First-principles data

Calculations on MgZnSi2As4 in I-4 with PW91 yield a calculated minimum vertical band gap of 1.130 eV. With GW (G₀W₀@PBE), we obtain for ordered InP0.5As0.5 in No. 115 a calculated minimum vertical band gap of 0.622 eV. Calculations on PbHfO3 in Pbam (+0.5% uniaxial strain along [010]) with DFT-PBE yield a calculated minimum vertical band gap of 2.716 eV. In experiments on unstrained PbHfO3 (perovskite, Pbam), the band gap is 3.4 eV (optical measurement). With HSE06@PBE, we obtain for A-type Y2O3 in P-3m1 (+2% biaxial strain in the (10-10) plane) a calculated minimum vertical band gap of 6.188 eV. In the lab, unstrained Y2O3 (cubic, Ia-3) shows a band gap of 5.6 eV. With HSE06@PBE, we obtain for MgCdS2 in P3m1 (+0.5% uniaxial strain along [1-100]) a calculated minimum vertical band gap of 2.819 eV. Calculations on a two-dimensional (2D) nanosheet of ordered InSe0.5S0.5 with LAK yield a calculated minimum vertical band gap of 2.327 eV. With HSE06@PBE, we obtain for KNaPdH4 in No. 119 a calculated minimum vertical band gap of 3.538 eV. With HSE06@PBE, we obtain for tungsten sulfide selenide in No. 8 (+2% biaxial strain in the (001) plane) a calculated minimum vertical band gap of 1.281 eV. In the lab, WSeS (alloy, P63/mmc) shows an optical gap of 1.77 eV (1 layer, micro-photoluminescence peak). With DFT-PBEsol, we obtain for Mg3ZnO4 in Pm-3m (+2.4% uniaxial strain along [111], other dimensions held) a calculated minimum vertical band gap of 3.083 eV. Calculations on Hf2ZrS6 in No. 148 (+2.25% biaxial strain in the (0001) plane) with GW (G₀W₀@PBEsol) yield a calculated minimum vertical band gap of 2.523 eV. With HSE06@PBE, we obtain for MgHg3Ge2Se8 in C2 a calculated minimum vertical band gap of 1.235 eV. With PBEsol0, we obtain for ordered AlP0.5As0.5 in No. 156 (on the lattice of Ga2PAs) a calculated minimum vertical band gap of 3.550 eV. With PBE+D3(BJ), we obtain for In2AlGaO6 in No. 8 (-4.5% biaxial strain in the (100) plane, other dimensions held) a calculated minimum vertical band gap of 2.713 eV. Calculations on KLaZr2Se6 in No. 123 (at 4.5 GPa) with DFT-HSE06 (remark: doubtful: the step to a band edge, which was taken from another method's bands, may not hold here) yield a calculated minimum vertical band gap of 0.737 eV. With WC, we obtain for Cs2LiScCl6 in No. 166 (+3.6% biaxial strain in the (10-10) plane) a calculated minimum vertical band gap of 3.789 eV. With r²SCAN0, we obtain for cuprous bromide in No. 186 (on the lattice of CuCl) a calculated minimum vertical band gap of 3.369 eV. As measured, unstrained CuBr (zinc blende, F-43m) has a band gap of 3.05 eV (298 K).